Simulation summary

| formula | space group | theory | ε(0) | experiment |
|---|---|---|---|---|
| rock-salt BaSe | - | revPBE | 15.1 | static permittivity 10.7 |
| MgGa2S4 | C2/c | r²SCAN+rVV10 | 9.3 | - |
| mullite-type BiMn2O5 | - | LDA | 31.7 | - |
| rock-salt BaO | Fm-3m | PBE | 121.0 | static permittivity 34 (rocksalt) |
| BaGd2ZnO5 | Pnma, No. 62 | PBEsol | 23.8 | static permittivity 17.2 (ceramic, at 9.8 GHz) |
| wurtzite CdSe | - | PBE0 | 9.3 | static permittivity 10.6 (hexagonal, 298 K) |
| chalcopyrite ZnSiAs2 | I-42d | r²SCAN+D4 | 12.5 | - |
| bismuthinite (Bi2S3) | Pnma, No. 62 | r²SCAN+rVV10 | 65.8 | static permittivity 100 (single crystal) |
| chalcopyrite CuGaS2 | I-42d | BLYP | 13.2 | static permittivity 7.6 |
| 1:2 ordered perovskite Ba3MgTa2O9 | - | LDA | 28.2 | static permittivity 25 (complex perovskite, ceramic, microwave frequency) |
| KF | Fm-3m, No. 225 | LDA | 5.4 | static permittivity 5.5 (NaCl type, infrared reflectivity oscillator fit) |
| 2H-MoSe2 | P6_3/mmc, No. 194 | PBE | 11.3 | static permittivity 17.8 (2H, in the basal plane, infrared reflectivity) |
| CdCr2S4 thiospinel | - | LDA | 15.6 | static permittivity 9.66 (spinel, 79 K) |
| bunsenite (NiO) | - | B3LYP | 14.4 | static permittivity 12 (static limit from optical data, optical measurements) |
| γ-CuBr | F-43m | LDA | 8.4 | static permittivity 8 (zincblende, at 3 MHz) |
| parascandolaite (KMgF3) | - | revPBE | 7.8 | static permittivity 5.39 (single crystal, infrared reflectivity at room temperature) |